{"compound": "GaS", "system": "sheet, -3% biaxial strain in its plane", "method": "rev-vdW-DF2", "calculated minimum direct band gap [eV]": 3.133}
{"compound": "Be12Pt", "space_group": "I4/mmm, No. 139", "system": "uniaxial strain ∥ [001]: +0.75%", "method": "CHGNet 0.3.0 (machine-learned potential)", "remark": "without LO-TO splitting", "highest Γ-point phonon frequency [cm^-1]": 658}
{"compound": "L12 ScPt3", "space_group": "Pm-3m", "method": "DFT (PBEsol)", "mean atomic volume [A^3/atom]": 15.4, "experiment": "volume 15.45 Å³/atom (diffraction)"}
{"compound": "AuGaO2", "space_group": "P4mm", "method": "PBE+D3(BJ)", "mean atomic volume [A^3/atom]": 13.2}
{"compound": "GaInO3", "space_group": "R3c, No. 161", "method": "DFT (PBE)", "mean atomic volume [A^3/atom]": 11.6, "experiment": "GaInO3 (P63/mmc): volume 11.42 Å³/atom (diffraction)"}
{"compound": "PbFe2SnO6", "space_group": "P4/mmm, No. 123", "method": "MACE-MPA-0 (machine-learned potential)", "incompressibility [GPa]": 164}
{"compound": "Pb3Hg2ZnTe6", "space_group": "P3m1, No. 156", "method": "DFT (PBEsol)", "remark": "doubtful", "me* [m_e]": 0.14}
{"compound": "NiP", "space_group": "P6_3/mmc, No. 194", "system": "in the NiAs lattice", "method": "MACE-MPA-0 (machine-learned potential)", "lowest optical phonon frequency at Γ (imaginary shown as negative) [cm^-1]": -54.11}